Calculated properties

Within HSE06, LiNpVO$_6$ (lithium neptunium vanadium oxide) (P$\bar{1}$) is found to have a sizes of the largest moments within atomic spheres (Np) of 0.81 μB.

Within HSE06, MnEu$_2$Si$_2$O$_7$ (P$\bar{4}$2$_1$m) is found to have a sizes of the largest moments within atomic spheres (Eu) of 6.81 μB and a sizes of the largest moments within atomic spheres (Mn) of 4.06 μB. In the lab, it shows an ordered moment of 7.3 μB (for Eu, 3 K, neutron powder diffraction) and an ordered moment of 5 μB (for Mn, 3 K, neutron powder diffraction).

Within HSE06, FeRbAs$_2$O$_7$ (P$\bar{1}$) is found to have a sizes of the largest moments within atomic spheres (Fe) of 4.10 μB.

Within HSE06, Ba$_3$HfV$_2$O$_9$ (barium hafnium vanadium oxide) (C2) is found to have a sizes of the largest moments within atomic spheres (V) of 0.75 μB.